When Ti2NbVO8 (Cmm2, No. 35) is calculated with PBEsol, the longest center-to-vertex distance in the Nb coordination polyhedron is 1.996 Å. We ran PBE+D3(BJ) on MoReS2Se2 (Pm) (-1.2% biaxial strain in the (001) plane) and found that its longest center-to-vertex distance in the Se coordination polyhedron is 2.566 Å and its relative change in the (001) interplanar spacing is 0.647 %. We ran revPBE+D3(BJ) on RbLi6BiO6 (R-3m) and found that its theoretical E_gap is 1.61 eV. When CeHf3Si4 (Pm) (+0.5% uniaxial strain along [100]) is calculated with PBEsol, the strain energy Es is 0.297 meV per atom and the σ_uniaxial (tensile > 0) is 1.085 GPa. We ran SCAN on Sr2ZrRuO6 (P4/mmm, No. 123) (remark: doubtful) and found that its density of states N(E) averaged over approximately EF ± 0.2 eV is 0.490 states/eV per atom and its highest spin moment of any atom is 0.000 Bohr magnetons. When Pb2ZrNbO6 (P4/mmm, No. 123) is calculated with SevenNet-0 (machine-learned potential), the V/N is 14.4 Å³/atom. When HfSSe (C2/m, No. 12) is calculated with rev-vdW-DF2 (remark: doubtful), the electron effective mass is 0.44 m0. We ran r²SCAN on Sn2GeSiO8 (C2/m, No. 12) and found that its directionally averaged hole effective mass (harmonic mean) is 1.392 m0. When Co6OF11 (Amm2) is calculated with PBE+U, the ΔEf is -2.25 eV per atom. When a 2D sheet of MoSSe is calculated with HSE06@PBE, the ionization potential is 5.69 eV. When InGaPAs (R3m, No. 160) (biaxial ε∥ = -1%, (0001) plane) is calculated with PBE, the relative change in the (0001) interplanar spacing is 0.493 %. We ran PBEsol on ZnSnPAs (I212121, No. 24) (uniaxially strained by +0.75% along [001]) and found that its longest center-to-vertex distance in the As coordination polyhedron is 2.604 Å and its average Poisson strain is -0.251 %. When ScGaAl2O6 (R3, No. 146) is calculated with PBE, the theoretical E_gap is 4.42 eV. We ran PBE on CdSnO2 (P4mm, No. 99) and found that its theoretical smallest valence-to-conduction band gap at the same k-point is 1.074 eV. When LiBiO3 (R-3c) is calculated with SevenNet-l3i5 (machine-learned potential) (remark: without LO-TO splitting), the highest phonon wavenumber at q = 0 (without LO–TO splitting) is 603 cm⁻¹. When Mn2SeTe (R3m, No. 160) (antiferromagnetic order between adjacent (10-10) planes) is calculated with HSEsol, the magnetization M is 0.00 μB per atom. We ran LDA on Ag2CdHgAs2S6 (P1, No. 1) and found that its V/N is 20.6 Å³/atom. When γ-Si3N4 (Fd-3m, No. 227) (P = 3 GPa) is calculated with HSE06@PBE, the theoretical E_gap is 4.79 eV. Experimentally, Si3N4 (Fd-3m) at ambient pressure has a band gap of 4.85 eV (powder, soft X-ray emission and absorption). We ran PBE+U on Cr3NiP4O16 (Pm, No. 6) and found that its highest spin moment of any atom is 2.920 Bohr magnetons. When Ba2ZrTiO6 (P4/mmm, No. 123) (+3% (110) biaxial strain, out-of-plane dimension fixed) is calculated with SevenNet-0+D3(BJ) (machine-learned potential), the strain energy Es is 28.22 meV per atom and the ⟨σ∥⟩ (tension positive) is 9.961 GPa. When MnFeP2S6 (C2) (+0.75% uniaxial strain along [010]) is calculated with rev-vdW-DF2, the density of states N(E) averaged over approximately EF ± 0.2 eV is 0.716 states/eV per atom, the spin polarization near the Fermi level is -4.59 %, the highest spin moment of any atom is 3.889 Bohr magnetons, the strain energy Es is 0.227 meV per atom and the σ_uniaxial (tensile > 0) is 0.552 GPa. When tiemannite (HgSe) (biaxial ε∥ = +2.4%, (111) plane) is calculated with Stillinger-Weber (force field), the strain energy Es is 8.421 meV per atom and the ⟨σ∥⟩ (tension positive) is 1.960 GPa. When WTiSiGe (Pmm2, No. 25) is calculated with PET-MAD-S 1.6 (machine-learned potential), the lowest optical phonon frequency at Γ (imaginary shown as negative) is 99.51 cm⁻¹. When KRbSeBr6 (P42/mmc, No. 131) is calculated with r2SCAN+D3(BJ) (remark: doubtful: it includes the strain energy of another functional's geometry), the ΔEf is -1.22 eV per atom. When PbSrGe2O6 (P4/mmm) is calculated with PBE (remark: without LO-TO splitting), the highest phonon wavenumber at q = 0 (without LO–TO splitting) is 635 cm⁻¹. When Cd5ZnS5Se (P3m1) (at 0.5 GPa) is calculated with PW91, the theoretical smallest valence-to-conduction band gap at the same k-point is 0.672 eV. We ran LAK on MnNi3Al2 (P4/mmm) and found that its density of states N(E) averaged over approximately EF ± 0.4 eV is 0.489 states/eV per atom, its spin polarization near the Fermi level is -35.15 % and its highest spin moment of any atom is 3.803 Bohr magnetons. When MnNiSeTe (P3m1, No. 156) is calculated with PET-OMat-S (machine-learned potential), the V/N is 18.8 Å³/atom. We ran PBE on Fe7Co (C2/m, No. 12) (uniaxially strained by +3% along [001]) and found that its theoretical E_gap is 0.00 eV. When TaNbSSe3 (P3m1) is calculated with r²SCAN, the density of states N(E) averaged over approximately EF ± 0.2 eV is 0.814 states/eV per atom. When HfTiSn2S8 (C2/m) is calculated with MACE-MPA-0+D3(BJ) (machine-learned potential), the GH is 29.07 GPa, the isotropic Young's modulus in the Voigt–Reuss–Hill (VRH) scheme is 74.82 GPa, the Hill-averaged Poisson ratio is 0.287, the longitudinal wave velocity of the polycrystalline aggregate is 4.622 km s⁻¹, the isotropic aggregate VS is 2.527 km s⁻¹ and the Debye temperature from elastic constants is 299.9 K. We ran rev-vdW-DF2 on Sn5C4Ge (R3m, No. 160) and found that its V/N is 18.9 Å³/atom.